1. HfPt2SSe5, ultrathin sheet, +2% uniaxial strain along a shortest lattice vector: MACE-MPA-0 (machine-learned potential) E(ε) − E(0) 3.110 meV per atom, uniaxial stress as force per unit width (positive for tension) 1.308 N/m
2. ZrSi3O8 (P3), +1.6% uniaxial strain along [0001], other dimensions held: RPBE calculated energy gap 5.13 eV
3. MnAl2Te4 (Fmm2), -2.4% biaxial strain in the (001) plane, other dimensions held: PBEsol maximum local spin moment 3.943 Bohr magnetons
4. In3AlN2Sb2 (Cmm2): r²SCAN V/N 22.2 Å³ per atom
5. Al4P3N (Amm2): MACE-MPA-0 (machine-learned potential) frequency of the lowest Γ-point optical mode (negative values denote imaginary frequencies) 111.0 1/cm
6. Ca3Pb (Pm-3m), +0.8% uniaxial strain along [001]: PBEsol (remark: doubtful) DOS within ~0.2 eV of E_F 0.286 states/eV per atom
7. B1 YSb: LDA bulk modulus B_0 72 GPa [measured: bulk modulus = 66 GPa (NaCl type)]
8. FeCo2Ni (P-6m2): PET-OMat-S (machine-learned potential) (remark: without LO-TO splitting) maximum zone-center phonon frequency (no LO-TO splitting) 274 1/cm
9. Ta2PtCu (P4/mmm): r2SCAN+SOC (remark: doubtful: it includes the strain energy of another functional's geometry) enthalpy of formation -0.12 eV atom⁻¹
10. CaMnSSe (Cm), -1.6% uniaxial strain along [100]: AM05 maximum local spin moment 4.242 Bohr magnetons
11. PbTe, ultrathin sheet: BLYP ionization energy 4.52 eV
12. brannerite-type ZnV2O6: B3LYP calculated energy gap 3.92 eV [measured: band gap = 2.09 eV (powder, diffuse reflectance)]
13. SrAl2ZrO6 (P4/mmm): LDA calculated E_g (direct) 2.268 eV
14. HfTi2Nb3N6 (C2/m), -1% uniaxial strain along [001]: PBEsol lattice parameter along the a axis 13.41 angstrom, length of lattice vector b 3.080 angstrom, length of lattice vector c 6.116 angstrom, calculated density 8.603 g cm⁻³, nearest-neighbor distance averaged over all atoms 2.131 angstrom, distance from niobium to the closest atom in its first coordination shell 2.146 angstrom
15. tetragonal SnP: PET-OMat-S (machine-learned potential) V/N 22.9 Å³ per atom
16. Ta4Co7Ge6 (Im-3m): MACE-MPA-0 (machine-learned potential) V/N 13.5 Å³ per atom
17. MgMnCl4, ultrathin sheet: PBE nearest-neighbor distance averaged over all atoms 2.529 angstrom, out-of-plane distance between the outermost atoms 2.772 angstrom, lattice parameter along the a axis 3.684 angstrom, length of lattice vector b 6.378 angstrom, mean distance between the manganese site and the 6 closest atoms 2.546 angstrom
18. Ru9Rh (P-6m2): PET-OMat-S (machine-learned potential) frequency of the lowest Γ-point optical mode (negative values denote imaginary frequencies) 51.40 1/cm
19. normal spinel MgGa2O4, at 10 GPa: PBEsol V/N 9.9 Å³ per atom
20. ReWMo2O12 (I4mm), +1.2% uniaxial strain along [001]: PBEsol (remark: doubtful) DOS within ~0.4 eV of E_F 0.141 states/eV per atom, E(ε) − E(0) 0.977 meV per atom
21. BaSrCrBiS6 (F-43m): PBE calculated density 4.494 g cm⁻³, nearest-neighbor distance averaged over all atoms 2.606 angstrom, lattice parameter along the a axis 10.01 angstrom, mean first-shell distance at the S site 2.329 angstrom
22. Ta2O5 (C2/m), started as C2: LDA minimum Ta–neighbor distance d_min 1.891 angstrom
23. Mo5W3 (Im-3m): WC DOS within ~0.2 eV of E_F 0.570 states/eV per atom
24. MgCdSe2 (Pmn21): PET-OMat-S (machine-learned potential) V/N 28.4 Å³ per atom
25. HfTiCN (R3m): PBE enthalpy of formation -1.32 eV atom⁻¹
26. Sn3N2P2 (P21/m): PBEsol mean first-shell distance at the Sn site 2.133 angstrom
27. SnSiCrO6 (R3): rev-vdW-DF2 V/N 10.6 Å³ per atom
28. Ba2ZrMnO6 (P4/mmm): PBE (remark: not the ground state) lattice parameter along the a axis 5.712 angstrom, length of lattice vector c 4.157 angstrom, calculated density 6.327 g cm⁻³, nearest-neighbor distance averaged over all atoms 2.159 angstrom
29. ZnSnN2 (R3m), at 10 GPa: PBE+D3 V/N 13.1 Å³ per atom
30. InNaO (P4/mmm), -2.4% biaxial strain in the (001) plane: PBEsol DOS within ~0.2 eV of E_F 0.215 states/eV per atom, average Fermi velocity 5.803 10⁵ m/s, E(ε) − E(0) 6.509 meV per atom, ⟨σ_∥⟩ (tension positive) -2.729 GPa
31. Pd3Ni4 (R3m), spins alternating (11-20) planes: PBEsol V/N 12.3 Å³ per atom
32. Ba3TiO5 (I4/mcm), +1% biaxial strain in the (110) plane: vdW-DF2 CBM effective mass 1.46 mₑ